Computed values

PBE0 run on Mo₄Y₂O₁₅ (P2₁/c, #14), r2SCAN-optimized structure finished: calculated energy gap = 5.57 eV; vs expt.: band gap 3.5 eV (monoclinic, powder, UV-vis diffuse reflectance)
SCAN run on calcium hexaboride (CaB₆) (Pm3̄m, #221) finished: bulk elastic modulus = 157 GPa; vs expt.: bulk modulus 170 GPa (powder, synchrotron XRD in a diamond anvil cell at room temperature)
revPBE+D3 run on NiYSi₃ (Cmmm, #65) finished: formation energy per atom = -0.81 eV/atom
vdW-DF-cx run on hafnium tin carbide MAX phase finished: formation energy per atom = -0.85 eV/atom